First-principles data

In the lab, ZnSiP2 (I-42d) shows a = 5.399, c = 10.435 Å (chalcopyrite, single crystal, 298 K, mean of two crystals). When chalcopyrite ZnSiP2 in I-42d is calculated with PBE, the lattice constant a is 5.419 Å and the lattice constant c is 10.54 Å.
When BaSrO2 in P4/mmm is calculated with PBE+rVV10L, the calculated smallest direct gap is 2.216 eV.
We ran revTPSS on neutral antisite S on the Mo sublattice (S(Mo)) in MoVS3Te in P3m1 (24-atom supercell) and found that its density of states within about 0.4 eV of the Fermi level is 0.414 states/eV per atom, its spin polarisation near the Fermi level is -26.74 %, its net spin moment of the cell is 2.539 μB and its largest spin moment on one atom is 0.613 μB.
We ran PBE+D3(BJ) on Nb incorporated on the Sn sublattice (Nb(Sn)) in ZrSnS2Se2 in P3m1 (substituted fraction x = 1/4) and found that its lattice constant a is 3.714 Å, its lattice constant c is 11.74 Å, its mean distance from the doped site to its 6 nearest neighbours is 2.553 Å and its change in volume per atom is -0.250 %.
When a (110) film of CuCl (about 9 Å thick, with I for the outermost Cl) is calculated with HSE06, the calculated smallest direct gap is 2.015 eV.
Measurements on ZrFe6Ge6 (P6/mmm) find an ordered moment of 1.96 μB (for Fe, 2 K, powder neutron diffraction). We ran PBEsol on ZrFe6Ge6 in P6/mmm and found that its density of states within about 0.4 eV of the Fermi level is 0.990 states/eV per atom, its spin polarisation near the Fermi level is -38.18 % and its largest spin moment on one atom is 1.359 μB.
We ran rev-vdW-DF2 on B6N3AsP2 in P31m and found that its volume is 9.2 Å³/atom.
We ran revPBE on a (110)-oriented slab of BP (roughly 8 angstroms thick) and found that its electron affinity is 5.05 eV.
When a (100)-oriented surface of BaSeS3 in P21/m (film thickness 16.3 Å) is calculated with PBEsol, the calculated band gap is 1.07 eV.
When the (100) surface of tetragonal SrHfO3 in I4/mcm (8.6 Å film) is calculated with PBE, the ionization energy is 5.62 eV.
We ran r²SCAN on a (100)-oriented surface of CoNiAl2 in P21 (film thickness 13.7 Å) and found that its surface energy is 2.00 J/m2.
We ran LDA on ZrWN2 in P-6 (remark: doubtful: it includes the strain energy of another functional's geometry) and found that its energy of formation is -1.40 eV/atom.